Computed values

Calculations on K$_{3}$Ce$_{2}$HfS$_{6}$ (C2/m) with r2SCAN+rVV10 yield a net magnetic moment of 0.00 μB/atom.
With r2SCAN+rVV10, we obtain for C$_{2}$H$_{8}$Ag$_{2}$ClN$_{5}$O$_{3}$S$_{2}$ (P$\bar{1}$) a volume of 11.7 Å³/atom. As measured, C2H8Ag2ClN5O3S2 (P-1) has a volume of 12.23 Å³/atom (173 K, diffraction).
With HSE06, we obtain for UNp$_{4}$S$_{10}$ (I4/m) a computed band gap of 1.96 eV.
With r²SCAN, we obtain for YAl3C3 (P63/mmc) a distance to the next valence band of 0.19 eV.
Calculations on Na (Im$\bar{3}$m) with r²SCAN yield a mean Bader basin volume (Na) of 33.4 Å³.
Calculations on V$_{3}$Ni$_{20}$B$_{6}$ (Fm$\bar{3}$m) with r²SCAN yield a states at the Fermi level per eV per atom of its element (V 3d) of 1.46, a states at the Fermi level per eV per atom of its element (Ni 3d) of 0.68 and a states at the Fermi level per eV per atom of its element (B 2p) of 0.22.
Calculations on SrNbO$_{3}$ (R$\bar{3}$c) with r²SCAN yield a mean Bader charge (Sr) of 1.63 e, a mean Bader charge (Nb) of 2.48 e and a mean Bader charge (O) of -1.37 e.
Calculations on VCrRh (P4/nmm) with r²SCAN yield a unscreened plasma energy of free electrons of 3.66 eV, a least unscreened plasma energy over polarisations of 1.46 eV, a lowest plasmon of 11.43 eV, a sunlight absorbed by an opaque piece of 38 %, a daylight through a 10 nm film of 12 % and a width of hyperbolic range of 0.00 eV.